Computed values

With HSE06, we obtain for SrAgAsO4 (P21) a calculated bandgap of 3.63 eV.

With r2SCAN, we obtain for SmRh3 (Pm-3m) (remark: 4f levels left out) a calculated bandgap of 0.00 eV.

With r²SCAN+rVV10, we obtain for NaPrTe2 (Fd-3m) (remark: 4f levels left out) a calculated bandgap of 1.29 eV.

With G0W0 with spin-orbit coupling, we obtain for Ba2SnTe3 (C2/c) a calculated bandgap of 2.58 eV.

Calculations on Cu2FeSn3S8 (R-3m) with an optimally tuned hybrid with spin-orbit coupling yield a calculated bandgap of 1.49 eV.

With HSE06, we obtain for CaLa17Sc6O36 (P1) a calculated bandgap of 1.42 eV.

Calculations on ZnAs (Pbca) with DD-r²SCANH with spin-orbit coupling yield a calculated bandgap of 0.88 eV. Experimentally, it has a band gap of 0.9 eV (diffuse reflectance).

With HSE06, we obtain for CaLa2WO7 (P21/c) a calculated bandgap of 4.51 eV.

With HSE06, we obtain for NaTi(CO3)(PO4) (P21) a calculated bandgap of 4.63 eV.

Calculations on Ra2BiFeS5 (Pnma) with HSE06 yield a calculated bandgap of 2.32 eV.

Calculations on V2Al3 (C2/m) with r2SCAN yield a calculated bandgap of 0.00 eV.

Calculations on Li2InAlTe4 (I-4) with HSE06+D3 yield a calculated bandgap of 2.55 eV.

With HSE06, we obtain for ZrTi7N8 (Fm-3m) a calculated bandgap of 0.00 eV.

With HSE06, we obtain for HgCdTe2 (R3m) a calculated bandgap of 0.59 eV.

Calculations on 3R-GaSe with evGW0 yield a calculated bandgap of 2.33 eV. In experiments on GaSe (R3m), the band gap is 2.1 eV (Photoluminescence).

Calculations on K3GaSe3 (P21/c) with G0W0 with spin-orbit coupling yield a calculated bandgap of 4.00 eV.

With r²SCAN+rVV10, we obtain for AgInS2 (Pna21) a calculated bandgap of 0.93 eV. Experiment gives AgInS2 (Pna21) a band gap of 1.96 eV (orthorhombic, single crystal).

Calculations on InGaSe3 (P61) with HSE06 yield a calculated bandgap of 2.30 eV.

With r²SCAN+rVV10, we obtain for Sr3Zn (P4/mmm) (no spin) a calculated bandgap of 0.00 eV.

With HSE06, we obtain for K2Pd3S4 (Fddd) a calculated bandgap of 2.18 eV.

With DD-RSH-CAM with spin-orbit coupling, we obtain for Ge8Te7S (P-1) a calculated bandgap of 0.67 eV.

Calculations on Ge(TeO3)2 (P21/c) with HSE06 yield a calculated bandgap of 5.40 eV.

Calculations on Ag2MgSiTe4 (I-4) with HSE06 yield a calculated bandgap of 1.80 eV.

With HSE06, we obtain for Bi14Mo5O36 (C2) a calculated bandgap of 3.64 eV.